Formula & Symmetry & Case & Method & Remark & Effective mass of electrons [m_e] & experiment \\
\hline
wurtzite gallium nitride & P6$_{3}$mc & +2% isotropic strain within the (0001) plane & GLLB-SC & - & 0.16 & unstrained GaN (P63mc): electron mass = 0.22 m_e (300 K, experimental literature value) \\
Bi1 Sc3 Se3 Te3 & - & isolated sheet & DFT (PBEsol) & - & 0.73 & - \\
As1 Ga3 P2 & Cc & - & GLLB-SC & doubtful & 0.14 & - \\
lanthanum scandate (LaScO$_{3}$) & P3m1 & - & DFT-LDA & - & 0.94 & - \\
columbite titanium dioxide & - & -3% uniaxial deformation along [010], cell otherwise fixed & r2SCAN meta-GGA & doubtful & 2.91 & unstrained TiO2 (anatase, I41/amd): electron mass = 1 m_e (smallest effective mass, slightly oxygen-deficient) \\
Hf1 K1 La1 O6 Ti1 & F$\bar{4}$3m & at 4 GPa & DFT (PBEsol) & - & 0.58 & - \\
Mg2 O3 Zn1 & P$\bar{3}$m1 & -1% isotropic strain within the (11$\bar{2}$0) plane & DFT (PBEsol) & - & 0.31 & - \\
MoWS2Se2 & P-6m2 & +1.5% biaxial strain in the (0001) plane & DFT-LDA & - & 0.36 & - \\
antifluorite rubidium oxide & - & - & DFT (PBE) & - & 0.34 & - \\
Al2 O6 Sn1 Sr1 & R32 & - & DFT (PBE) & - & 0.25 & - \\
Cd1 S1 Se4 & Pmn2$_{1}$ & uniaxial strain ∥ [100]: +1.6% & r²SCAN+D3(BJ) & doubtful & 1.29 & - \\
Hf2GeSiO8 & I-4 & - & DFT (PBE) & - & 1.22 & - \\
Bi2 S6 Sb1 Sc1 & R3m & - & DFT-LDA & - & 0.30 & - \\
Al1 O4 Sc1 Zn1 & R3m & -2.4% isotropic strain within the (0001) plane & PW91 & - & 0.43 & - \\
I1 P1 Zr1 & - & isolated sheet, biaxially strained in plane by +3% & r2SCAN meta-GGA & - & 0.72 & - \\
Rb2Te & P63/mmc & at 4.5 GPa & vdW-DF-cx & - & 0.26 & - \\
Cs1 F4 Li1 Zn1 & P4/mmm & at 2 GPa & PBE+D3 & - & 0.53 & - \\
Ge1 O8 Si3 & C2 & +2% isotropic strain within the (001) plane & DFT (PBEsol) & - & 0.61 & - \\
Al1 Ga2 N4 Y1 & R3m & - & DFT (PBEsol) & - & 0.33 & - \\
Be1 Se1 Te1 Zn1 & P3m1 & - & RPBE & - & 0.19 & - \\
15R-zinc sulfide & R3m & -3.6% uniaxial deformation along [11$\bar{2}$0], cell otherwise fixed & mBJ & - & 0.27 & unstrained ZnS (F-43m): electron mass = 0.2 m_e (infrared cyclotron resonance in pulsed fields) \\
LaYNb2O8 & C2 & +2.25% shear strain between [001] and [010] & optB88-vdW & doubtful & 1.42 & - \\
Pb2ZrTiO6 & P4mm & +1.5% uniaxial strain along [100], other dimensions held & DFT (PBE) & - & 0.87 & - \\
Cd1 Hg1 Se4 Sn1 & I$\bar{4}$ & - & DFT (PBE) & - & 0.08 & - \\
O8 Si3 Sn1 & Immm & - & r²SCAN+D3(BJ) & - & 0.37 & - \\
Hf2Sn2SeS7 & P1 & +1.5% biaxial strain in the (001) plane, other dimensions held & DFT (PBEsol) & doubtful: the gap is so narrow that the bands may be inverted & 0.48 & - \\
K2 Nb1 O6 Sb1 & Pm & under +1.5% shear between [100] and [010] & r²SCAN+rVV10 & - & 0.27 & - \\
Cu2 Nb4 O11 & C2/m & - & r²SCAN+rVV10 & doubtful & 1.55 & - \\
Ca2 Cd1 Cl8 Sn1 & P4mm & - & optB88-vdW & - & 0.46 & - \\
Ga2 In1 N3 & P3m1 & under +2.25% shear between [11$\bar{2}$0] and [0001] & DFT (PBEsol) & doubtful: the gap is so narrow that the bands may be inverted & 0.08 & - \\
B3 Ga1 N3 P1 & Pmm2 & - & vdW-DF-cx & - & 0.54 & - \\
Pb4 S1 Se1 Te2 & Pm & - & r2SCAN meta-GGA & - & 0.17 & - \\